| Compound | Space group | experiment | Functional | Average volume per atom [A^3/atom] |
|---|---|---|---|---|
| Cs2MnS2 | Ibam | volume = 33.54 Å³/atom (diffraction) | PBE | 33.3 |
| Mg2NiRu3Sn2 | F-43m | - | r2SCAN | 15.2 |